Ca3Zr3In2C2 (space group P-4m2) / MACE-MPA-0 (machine-learned potential) / volume 21 Å3/atom
SiO2 (space group Imma), +0.8% biaxial strain in the (100) plane / PBE (remark: doubtful) / hole effective mass (harmonic mean over directions) 1.880 m₀
GaAl2Sb3 (space group I-4m2) / PBEsol / elastic constant C33 80.34 GPa / elastic constant C44 37.37 GPa
Cd2Ge2SSeTe2 (space group Pmm2) / r2SCAN / density 5.850 g/cm3 / nearest-neighbor distance averaged over all atoms 2.666 Å / lattice parameter a 5.446 Å / b-axis length 8.413 Å / c 4.562 Å / average of the 4 shortest interatomic distances from the Ge site 2.756 Å
Mo4S4SeTe3 (space group P3m1), +4.5% shear strain between [11-20] and [1-100] / MACE-MPA-0+D3(BJ) (machine-learned potential) / energy relative to the unstrained structure 9.005 meV atom⁻¹ / shear stress σs 3.143 GPa
SiC (space group P3m1) / WC / volume 11 Å3/atom; vs experimental value: SiC (R3m): volume = 10.34 Å³/atom (diffraction)
Sr3Fe2O5Br2 (space group I4/mmm) / LDA (remark: not the ground state) / net spin moment 0.6 μB per atom
ordered Ge1.5Si1.5N4 (space group C2), -2% biaxial strain in the (100) plane / PBEsol (remark: doubtful) / hole effective mass (harmonic mean over directions) 1.317 m₀ / energy relative to the unstrained structure 7.684 meV atom⁻¹
Fe2Co2PtNi (space group Amm2), +2.4% biaxial strain in the (010) plane / PBEsol / density of states within about 0.2 eV of the Fermi energy 0.933 states/eV per atom / spin polarization around the Fermi energy -56.52 % / largest atomic spin magnetic moment 2.751 μ_B / mean biaxial stress (tension positive) 5.579 GPa
GeSiCSn (space group R3m) / rev-vdW-DF2 / density of states within about 0.2 eV of the Fermi energy 0.373 states/eV per atom / mean carrier speed at the Fermi energy 8.405 10⁵ m/s
VNBr (space group Cmmm), at 6 GPa / PBE / volume 14 Å3/atom
Al2NP (space group P-6m2) / vdW-DF-cx (remark: doubtful: the gap is so narrow that the bands may be crossed or inverted) / calculated band gap 0.1 eV
AlScO3 (space group Pm-3m) / PBEsol / me* 0.61 m₀
CsCuBr3 (space group P63/mmc) / PBE / volume 33 Å3/atom; vs experimental value: CsCuBr3 (C2221): volume = 30.98 Å³/atom (diffraction)
Y3AlN4 (space group R-3m) / MACE-MPA-0 (machine-learned potential) / lowest zone-center optical phonon frequency (negative if imaginary) 95.40 1/cm
PbCdSSe (space group R3m), +3% biaxial strain in the (11-20) plane, other dimensions held / PBEsol / nearest-neighbor distance averaged over all atoms 2.850 Å / minimum first-shell coordination distance d_min of Se 2.893 Å / longest Se–neighbour distance in the first coordination sphere 3.044 Å